Calculated properties

- pyrite-type OsS2 in Pa-3: DFT (PBEsol) volume 14.7 Å³/atom; vs experiment: volume 14.79 Å³/atom (diffraction)
- AgCu2Au in P3m1, -2.4% biaxial strain in the (10-10) plane: PET-MAD-S 1.6 (machine-learned potential) volume 14.5 Å³/atom
- Ni4AuCuSn2 in Amm2, -0.5% uniaxial strain along [100]: DFT (PBEsol) lattice constant a 4.284 Å, lattice constant b 5.659 Å, lattice constant c 8.973 Å, density 11.19 g/cm³, mean distance to the nearest neighbour 2.564 Å, shortest distance from Cu to its first shell of neighbours 2.548 Å
- ScGaN2 in P3m1: optB88-vdW volume 13.2 Å³/atom
- CoNi4Si10 in C2/m, +1.5% uniaxial strain along [010]: DFT (PBE) density of states within about 0.4 eV of the Fermi level 0.240 states/eV per atom, energy relative to the unstrained cell 1.645 meV/atom, uniaxial stress, positive in tension 2.526 GPa
- orthorhombic ordered Cd0.1Zn0.9 in Amm2, #38, (001) plane strained biaxially by +1.5%: WC (remark: doubtful: the k-mesh, or the interpolation on it, may be too coarse) density of states within about 0.2 eV of the Fermi level 0.251 states/eV per atom
- ScNbCS in R3m: PET-OMat-S (machine-learned potential) energy of formation -1.06 eV/atom
- spinel Y2CdS4 in Fd-3m, -0.5% biaxial strain in the (001) plane: PET-OMAD-S (machine-learned potential) energy relative to the unstrained cell 0.293 meV/atom, mean in-plane stress, positive in tension -0.369 GPa
- monoclinic H3TeCCl3 in P21/c, #14, uniaxial strain ε = -2% along [010]: r2SCAN+D3(BJ) lattice constant a 10.33 Å, lattice constant b 6.194 Å, lattice constant c 10.66 Å, density 2.821 g/cm³, mean distance to the nearest neighbour 1.749 Å, shortest distance from Cl to its first shell of neighbours 2.381 Å; vs experiment: H3TeCCl3 (P21/c): a = 10.307 Å (crystal structure determination, on the paper's own axes)
- trigonal ScLa3O6 in P3m1, #156: DFT (PBEsol) mean electron mass 1.42 m_e
- tetragonal ordered Mg0.5Hg0.5Cl2 in P-4m2, #115: PBE+D3(BJ) calculated band gap 2.44 eV
- orthorhombic Si2N2O in Cmc21, #36: DFT-LDA lowest optical phonon at the zone centre (negative if imaginary) 175.5 cm⁻¹
- skippenite (Bi2Se2Te) in R-3m, -0.8% uniaxial strain along [11-20]: PBE+D3(BJ) density 7.860 g/cm³, mean distance to the nearest neighbour 2.943 Å, shortest distance from Bi to its first shell of neighbours 2.874 Å, longest distance from Bi to its first shell of neighbours 3.220 Å; vs experiment: unstrained Bi2Se2Te (tetradymite structure, R-3m): density 7.94 g/cm³ (from X-ray cell)
- tetragonal BiCa4As in I4mm, #107, external pressure of 2 GPa: DFT (PBE) volume 29.2 Å³/atom
- MnBr2, sheet, +1.5% biaxial strain in its plane: DFT (PBE) mean distance to the nearest neighbour 2.718 Å, height between the outermost atoms 2.968 Å, shortest distance from Br to its first shell of neighbours 2.718 Å, longest distance from Br to its first shell of neighbours 2.718 Å
- chalcopyrite MgSiN2 in I-42d, +0.8% uniaxial strain along [001]: r2SCAN meta-GGA calculated smallest direct gap 4.291 eV; vs experiment: MgSiN2 (Pna21): smallest direct gap 6.35 eV (film, optical transmittance)
- tetragonal YInSc2N4 in P4/mmm, #123: DFT (PBE) energy of formation -1.23 eV/atom
- orthorhombic ordered VSi0.5Ge1.5 in Amm2, #38: r2SCAN meta-GGA (remark: doubtful: it includes the strain energy of another functional's geometry) energy of formation -0.13 eV/atom
- PbAl2SnO6 in P-3m1, on the lattice of PbAl2GeO6: LAK density of states within about 0.2 eV of the Fermi level 0.080 states/eV per atom
- L12 AuCu3 in Pm-3m, #221: AM05 density of states within about 0.2 eV of the Fermi level 0.293 states/eV per atom, mean Fermi velocity 8.485 10⁵ m/s, shear modulus (Hill average) 61.43 GPa, Young's modulus (Hill average) 165.1 GPa, elastic constant C11 219.7 GPa, elastic constant C12 155.1 GPa; vs experiment: C11 190.7 GPa (single crystal), C12 138.3 GPa (fcc, single crystal, ordered); AuCu3 (fcc, Fm-3m): Young's modulus 114.74 GPa (polycrystal)
- rhombohedral Zn3Mg4O7 in R-3m, #166, (0001) plane strained biaxially by -1.2%: rigid-ion Morse (force field) volume 9.2 Å³/atom
- zinc-blende CuCl in F-43m: RPBE volume 21.4 Å³/atom; vs experiment: volume 19.90 Å³/atom (diffraction)
- NaBiF4 in R-3m: r2SCAN meta-GGA (remark: doubtful) lattice constant c 18.67 Å
- rhombohedral Al2S3 in R-3c, #167, (0001) plane strained biaxially by +1.5%: DFT (PBE) static permittivity 16.6
- orthorhombic CoRhAs in Pnma, #62, uniaxial strain ε = +3.6% along [010]: WC density of states within about 0.4 eV of the Fermi level 0.850 states/eV per atom, spin polarisation near the Fermi level -18.40 %, largest spin moment on one atom 0.302 μB
- monoclinic MoW2GeSi5 in Cm, #8: PET-OMAD-S (machine-learned potential) energy of formation -0.42 eV/atom
- monoclinic W2TaN3 in Cm, #8: r2SCAN meta-GGA calculated band gap 0.00 eV
- Sb3Al3P5As in Pmm2: DFT (PBE) energy of formation -0.01 eV/atom
- sulvanite-type TaCu3S4 in P-43m, #215: HSE06 hybrid DFT calculated smallest direct gap 3.460 eV
- rhombohedral GeBi2S4 in R-3m, #166, lattice parameters set to GeBi2Se4 values: rev-vdW-DF2 mean distance to the nearest neighbour 2.707 Å, mean distance from the S site to its 6 nearest neighbours 2.894 Å
- cubic WNb in Pm-3m, #221: PET-OMat-S (machine-learned potential) longitudinal speed of sound in a polycrystal 4.738 km/s, transverse speed of sound in a polycrystal 2.044 km/s, elastic Debye temperature 266.7 K
- trigonal Li2F in P-3m1, #164: r2SCAN meta-GGA density of states within about 0.2 eV of the Fermi level 0.121 states/eV per atom, shear modulus (Hill average) 16.59 GPa, Young's modulus (Hill average) 42.81 GPa, elastic constant C11 83.97 GPa, elastic constant C12 22.04 GPa, elastic constant C13 -2.07 GPa